CaLaScO4 (I4mm) by mBJ -> conduction-band effective mass 2.80 m₀
Ti5Ge3 (P63/mcm), -1% biaxial strain in the (0001) plane by MACE-MPA-0 (machine-learned potential) -> V/N 16.0 Å3/atom; vs experiment: unstrained Ti5Ge3 (P63/mcm): volume 16.06 Å³/atom (diffraction)
Sc2YN3 (C2/m) by DFT-PBEsol -> ΔEf -1.97 eV/atom
antiperovskite Ti3InC (Pm-3m) by DFT-PBE -> DOS near EF (about ±0.2 eV) 0.699 states/eV per atom
Hf4CN3 (Cmmm), +0.5% biaxial strain in the (001) plane by DFT-PBE -> length of lattice vector a 6.506 Å, length of lattice vector b 9.195 Å, length of lattice vector c 3.226 Å, mass density 13.22 g/cm³, mean nearest-neighbour (NN) spacing 2.281 Å, shortest bond length from C to its first coordination sphere 2.271 Å
ScGaN2 (P3m1) by DFT-PBE -> calculated VBM–CBM gap 2.20 eV
B2NAs (P-4m2) by DFT-PBEsol -> V/N 9.5 Å3/atom
NbWS2Se2 (P3m1) by PBE+D3(BJ) -> V/N 19.2 Å3/atom
Cd2SeTe (P3m1) by DFT-r2SCAN -> B0 45 GPa
SnGeO4 (Cmmm), +1.5% shear strain between [100] and [001] by DFT-PBEsol -> elastic strain energy 1.108 meV/atom, shearing stress 2.192 GPa
CdNiSi2O6 (C2/c) by HSEsol -> magnetic moment 0.20 μB/atom
AlBNP (P3m1) by DFT-PBE -> calculated VBM–CBM gap 1.30 eV
CoNiCu2 (P4mm), -1.2% biaxial strain in the (001) plane by DFT (LDA) -> calculated VBM–CBM gap 0.00 eV
SrPbTi2O6 (Pmm2) by PBE+U -> calculated VBM–CBM gap 2.81 eV; vs experiment: Pb0.5Sr0.5TiO3 (alloy): optical gap 3.55 eV (film)
Li2PBiO6 (R3) by B3LYP -> calculated Eg^dir 3.309 eV
RuPdZnPb (P4mm), +0.8% biaxial strain in the (001) plane by DFT-PBEsol -> relative change in the (001) interplanar spacing -0.836 %